First-principles data

## γ-Si3N4 (Fd-3m)
DFT (PBE) results
remark: without LO-TO splitting
highest optical phonon frequency at Γ: 936 cm^-1
expt.: Si3N4 (P63/m): highest zone-centre phonon 1047 cm⁻¹ (Raman)

## TiSn2PtSe8 (C2/m)
MACE-MPA-0 (machine-learned potential) results
remark: without LO-TO splitting
highest optical phonon frequency at Γ: 204 cm^-1

## cubic Ta$_{3}$SiGe$_{4}$ (#215)
PET-MAD-S 1.6 (machine-learned potential) results
remark: without LO-TO splitting
highest optical phonon frequency at Γ: 302 cm^-1

## monoclinic TiSiC$_{2}$ (#8)
PET-OMat-S (machine-learned potential) results
remark: without LO-TO splitting
highest optical phonon frequency at Γ: 802 cm^-1